Computed values

Formula & Symmetry & Functional & Remark & Computed energy band gap [eV] & observed \\
\hline
NaSmTiO4 & P4/nmm & hybrid DFT (HSE06) & 4f levels left out & 4.26 & - \\
tetragonal Hf2TiSiO8 & I-4, No. 82 & hybrid DFT (HSE06) & - & 4.94 & - \\
rhombohedral Mg4Hg3F12 & R3, No. 146 & hybrid DFT (HSE06) & - & 4.16 & - \\
Ba(N3)2 & C2/m & hybrid DFT (HSE06) & - & 4.60 & - \\
orthorhombic CaPb2O3 & Immm, No. 71 & hybrid DFT (HSE06) & - & 1.23 & - \\
CdTi2O5 & Cmcm & hybrid DFT (HSE06) & - & 4.23 & - \\
RbP & P212121 & hybrid DFT (HSE06) & - & 1.67 & - \\
RuIrBe2 & Fm-3m & DFT (r2SCAN) & - & 0.00 & - \\
Sr3SnI8 & R-3m & hybrid DFT (HSE06) & - & 2.45 & - \\
tetragonal Cs2PdI6 & I4/mmm, No. 139 & HSE06 with spin-orbit coupling & - & 0.84 & - \\
monoclinic KBr2Cl & P2/m, No. 10 & r²SCAN+rVV10 & - & 1.84 & - \\
Na3PS4 & I-43m & hybrid DFT (HSE06) & - & 3.24 & Na3PS4 (P-421c): band gap 4.05 eV (powder, UV-vis diffuse reflectance) \\
monoclinic calcium metavanadate & C2/m, No. 12 & hybrid DFT (HSE06) & - & 4.51 & - \\
Li2BaMg2Ge2 & R-3m & DFT (r2SCAN) & - & 0.00 & - \\
orthorhombic KCdSb & Pnma, No. 62 & r²SCAN+rVV10 & - & 0.49 & - \\
TlPbSeBr & P4/mmm & hybrid DFT (HSE06) & - & 0.45 & - \\